Calculated properties

According to LAK, a 2D sheet of Sc2BiSbSe4Te2 (Cm, no. 8) (number of layers: 2) (remark: doubtful) has a work function Φ of 2.93 eV.

At the r²SCAN level, the (010) surface plane of AuCuSn2 (Imm2, no. 44) (10.5 Å thick layer) shows a work function Φ of 4.63 eV.

According to GGA-PBE, a (001) film of Si2C3 (about 8 Å thick, with Sn for the outermost Si) has a work function Φ of 3.90 eV.

At the r²SCAN level, a slab cut parallel to the (11-20) plane of HfZr (approximately 8 Å thick, with Ga on the outermost Hf sites) shows a work function Φ of 3.55 eV.

At the r2SCAN+D3(BJ) level, the (10-11) surface plane of indium (In) (R-3m, no. 166) (8.6 Å thick layer) shows a work function Φ of 3.99 eV. Measurements on In (phase not stated) find a work function of 4.12 eV (polycrystal or average over low-index faces).

According to DFT-LDA, the (100) surface plane of tetragonal rutile vanadium dioxide (11.3 Å thick layer) (remark: doubtful) has a work function Φ of 6.08 eV. As measured, VO2 (P21/c) has a work function of 4.81 eV.

At the PBE+D3(BJ) level, a 2D sheet of 2H-tantalum disulfide (1 ML) shows a work function Φ of 5.89 eV. Experiment gives TaS2 (P63/mmc) a work function of 5.6 eV.

At the WC level, the (001) surface of rock-salt TiC (Fm-3m) (6.4 Å film) (remark: doubtful) shows a work function Φ of 4.44 eV. Measurements on the (001) surface of TiC (Fm-3m) find a work function of 3.8 eV ((001) face, experiment quoted from Oshima et al.).